[HSE06] K2OsI2Cl4 (C2/m): calculated Eg (direct) = 1.53 eV
[HSE06] Ag2NbVS4 (P-6m2): calculated Eg (direct) = 0.37 eV
[HSE06] Sr3NiNb2O9 (P-3m1): calculated Eg (direct) = 4.28 eV
[HSE06] Gd2OS2 (P21/c): calculated Eg (direct) = 3.55 eV
[HSE06] Y3GeO7 (C2221): calculated Eg (direct) = 1.64 eV
[HSE06] RbK2HoV2O8 (P-3m1) (remark: 4f levels left out): calculated Eg (direct) = 5.10 eV
[HSE06] BaMgF4 (Cmcm): calculated Eg (direct) = 9.41 eV, calculated fundamental gap including spin–orbit effects = 9.38 eV; vs experiment: BaMgF4 (Cmc21): optical gap 9.5 eV (absorption onset from transmission and excitation spectra)
[GW (G0W0 from r2SCAN)] ordered Hf0.5Zr0.5O2 (P21): calculated Eg (direct) = 6.25 eV, QP renormalization factor Z_VBM = 0.77, quasi-particle pole strength at the conduction band bottom = 0.82, calculated fundamental gap including spin–orbit effects = 6.06 eV, calculated lowest direct bandgap including spin-orbit interaction = 6.23 eV
[HSE06] Mg4Te3Se (P-4m2): calculated Eg (direct) = 3.06 eV, calculated fundamental gap including spin–orbit effects = 2.78 eV, calculated lowest direct bandgap including spin-orbit interaction = 2.78 eV
[GW (G0W0 from r2SCAN)] pyrochlore Ca2Sb2O7: calculated Eg (direct) = 2.22 eV, QP renormalization factor Z_VBM = 0.75, quasi-particle pole strength at the conduction band bottom = 0.82, calculated fundamental gap including spin–orbit effects = 2.22 eV, calculated lowest direct bandgap including spin-orbit interaction = 2.22 eV; vs experiment: Ca2Sb2O7 (Imma): band gap 4.02 eV
[HSE06] Na3TbDy2O6 (C2/m) (remark: 4f levels left out): calculated Eg (direct) = 5.82 eV
[r2SCAN] YBO3 (R-3c): calculated Eg (direct) = 5.80 eV
[HSE06] Rb2HgFeBr6 (C2/m): calculated Eg (direct) = 1.77 eV, calculated fundamental gap including spin–orbit effects = 1.75 eV
[r2SCAN] Y4Zr3O12 (P-1): calculated Eg (direct) = 4.77 eV
[HSE06] Sr2CdIrO6 (C2/m): calculated Eg (direct) = 2.11 eV
[HSE06] BaCdAsF (P4/nmm): calculated Eg (direct) = 1.65 eV, calculated fundamental gap including spin–orbit effects = 1.56 eV
[r2SCAN+rVV10] ZrH2I6 (C2/c): calculated Eg (direct) = 2.02 eV, calculated fundamental gap including spin–orbit effects = 1.79 eV
[HSE06] Ag5SbSe4 (Cmc21): calculated Eg (direct) = 0.86 eV, calculated fundamental gap including spin–orbit effects = 0.85 eV, calculated lowest direct bandgap including spin-orbit interaction = 0.85 eV
[HSE06] BaCuPdF6 (C2): calculated Eg (direct) = 4.40 eV
[HSE06] C14H16O2 (P21): calculated Eg (direct) = 5.16 eV, calculated fundamental gap including spin–orbit effects = 5.16 eV
[HSE06] Li3SmTb2Te6 (C2/m) (remark: 4f levels left out): calculated Eg (direct) = 2.15 eV, calculated fundamental gap including spin–orbit effects = 1.17 eV, calculated lowest direct bandgap including spin-orbit interaction = 2.03 eV
[HSE06] BiGeSbO6 (P312): calculated Eg (direct) = 4.18 eV, calculated fundamental gap including spin–orbit effects = 3.19 eV, calculated lowest direct bandgap including spin-orbit interaction = 3.49 eV
[HSE06] Gd(IO3)3 (P21/c): calculated Eg (direct) = 4.97 eV, calculated fundamental gap including spin–orbit effects = 4.86 eV
[HSE06] Na2LiGaBr4 (Imma): calculated Eg (direct) = 3.91 eV, calculated fundamental gap including spin–orbit effects = 3.81 eV
[r2SCAN+rVV10] C15H9F3O2 (P21): calculated Eg (direct) = 3.26 eV
[r2SCAN+U] Tl3SrNi2F9 (P-3m1): calculated Eg (direct) = 4.33 eV, calculated fundamental gap including spin–orbit effects = 4.09 eV
[HSE06] Rb2PO3 (C2/m): calculated Eg (direct) = 5.70 eV, calculated fundamental gap including spin–orbit effects = 5.40 eV
[HSE06] Na2AgTcF8 (Cmmm): calculated Eg (direct) = 2.13 eV
[r2SCAN+rVV10] RbZnO (Immm): calculated Eg (direct) = 1.20 eV
[HSE06] ZnH2SBr2 (Cmc21): calculated Eg (direct) = 4.02 eV, calculated fundamental gap including spin–orbit effects = 3.99 eV
[HSE06] RhSbSe (P213): calculated Eg (direct) = 1.53 eV, calculated fundamental gap including spin–orbit effects = 1.14 eV, calculated lowest direct bandgap including spin-orbit interaction = 1.50 eV
[HSE06] Na3Sr2OsO6 (C2/m): calculated Eg (direct) = 2.99 eV